At the HSEsol level, Mg$_3$Hf$_2$O$_7$ (space group Cmc2$_1$) shows a calculated minimum direct energy gap of 6.136 eV.

At the PBEsol level, LuCu$_2$InO$_4$ (space group P-3m1) shows a calculated minimum direct energy gap of 0.794 eV.

At the HSE06@PBE level, ZrSiC$_2$ (space group P6$_3$mc) shows a calculated minimum direct energy gap of 1.658 eV.

In experiments on unstrained ReSSe (alloy, P-1), the optical gap is 1.39 eV (exciton peak in optical absorption). According to HSE06@PBE, ReSSe (space group P-1) (+2% biaxial strain parallel to (001), zero out-of-plane strain) has a calculated minimum direct energy gap of 1.654 eV.

At the HSE06 level, Hg3Cd3SeTe5 (space group P3m1) shows a calculated minimum direct energy gap of 0.486 eV.

When unstrained LiCl (rock-salt, Fm-3m) is measured, the band gap is 9.5 eV (approximate). At the HSE06 level, rock-salt LiCl (space group Fm-3m) (+2% uniaxial strain along [111]) shows a calculated minimum direct energy gap of 7.508 eV.

According to HSE06, Sc$_2$LuAlO$_6$ (space group R3) has a calculated minimum direct energy gap of 6.590 eV.

At the TASK level, Ga$_7$P$_4$Sb$_3$ (space group Cm) (+1.5% (001) biaxial strain) shows a calculated minimum direct energy gap of 0.981 eV.

When CuScO2 (3-layer polytype, R-3m) is measured, the optical gap is 3.88 eV (powder, UV-vis absorption spectra). According to WC, 2H-CuScO2 (space group P63/mmc) has a calculated minimum direct energy gap of 2.307 eV.

When unstrained WS2 (P63/mmc) is measured, the smallest direct gap is 1.98 eV (300 K, A exciton transition energy, exciton binding not added). According to GFN1-xTB (tight binding), WS2 (space group P63/mmc) (+2% biaxial strain in the (0001) plane, other dimensions held) has a calculated minimum direct energy gap of 1.839 eV.

According to HSE06@PBE, Ge$_3$Si (space group Cm) (-1.5% (001) biaxial strain) has a calculated minimum direct energy gap of 0.870 eV.

According to HSE06, a free-standing 2D crystal of ScSbSe$_2$Te has a calculated minimum direct energy gap of 1.784 eV.

According to r2SCANh, tetragonal perovskite lead(II) titanate has a calculated minimum direct energy gap of 3.925 eV.

At the HSEsol level, Ca2CdH6 (space group I4/mmm) shows a calculated minimum direct energy gap of 2.226 eV.

According to HSE06, PtPdSe$_4$ (space group P2$_1$/c) (+3% axial strain in the [010] direction) has a calculated minimum direct energy gap of 1.453 eV.

At the PBEsol level, Sr$_2$HfSnO$_6$ (space group I4/m) (-3% (001) biaxial strain) shows a calculated minimum direct energy gap of 4.626 eV.

At the RPBE level, Sr$_2$TiSnO$_6$ (space group I4/m) (+1.6% uniaxial deformation along [100], cell otherwise fixed) shows a calculated minimum direct energy gap of 3.010 eV.

At the PW91 level, BaLiTeF (space group P4/nmm) shows a calculated minimum direct energy gap of 2.668 eV.

When InGaP2 (R3m) is measured, the band gap is 1.85 eV (CuPt-ordered, 298 K, ordered alloy, smallest gap observed). At the GW (G0W0 from PBE) level, CuPt-ordered InGaP$_2$ (space group R3m) shows a calculated minimum direct energy gap of 1.209 eV.

At the PBE level, ZrHfO$_4$ (space group Pmmn) shows a calculated minimum direct energy gap of 4.227 eV.

According to HSE06@PBE, Al$_3$N$_2$P (space group Amm2) has a calculated minimum direct energy gap of 1.520 eV.

At the HSE06@PBE level, a free-standing 2D crystal of hafnium(IV) sulfide shows a calculated minimum direct energy gap of 3.126 eV.

At the PBE+D4 level, a free-standing 2D crystal of bismuth sulphide shows a calculated minimum direct energy gap of 1.572 eV.

At the PBE0@PBE level, InGaAl2O6 (space group Cm, #8) (-0.75% isotropic strain within the (010) plane) shows a calculated minimum direct energy gap of 5.387 eV.

Experimentally, unstrained Sn3N4 (γ, spinel, Fd-3m) has a band gap of 1.6 eV (direct, approximate). According to r2SCAN, β-tritin tetranitride (+0.75% axial strain in the [0001] direction) has a calculated minimum direct energy gap of 0.521 eV.

According to PBE0@PBE, PbSi$_2$C$_3$ (space group Imm2) has a calculated minimum direct energy gap of 2.182 eV.

When SiC (3C, F-43m) is measured, the smallest direct gap is 6.0 eV (298 K). According to LDA, 2H-SiC (space group P63mc) has a calculated minimum direct energy gap of 3.986 eV.

In experiments on unstrained ZrTiO4 (alloy, Pbcn), the band gap is 3.65 eV (diffuse reflectance at room temperature). According to HSE06, ZrTiO4 (space group I-4m2) (-3% biaxial strain in the (001) plane) has a calculated minimum direct energy gap of 4.285 eV.

At the LDA level, Ga$_3$P$_2$As (space group P3m1) (+1.5% shear, axes [11-20] and [0001]) shows a calculated minimum direct energy gap of 1.135 eV.

According to HSE06@PBE, Sn$_3$GeO$_8$ (space group Cmmm) (-1% axial strain in the [001] direction) has a calculated minimum direct energy gap of 2.410 eV.

At the HSE06 level, Cu$_2$BiSbS$_4$ (space group P2$_1$/m) shows a calculated minimum direct energy gap of 1.627 eV.

According to HSE06@PBE, Ga$_5$Al$_3$Se$_6$S$_2$ (space group P3m1) has a calculated minimum direct energy gap of 1.816 eV.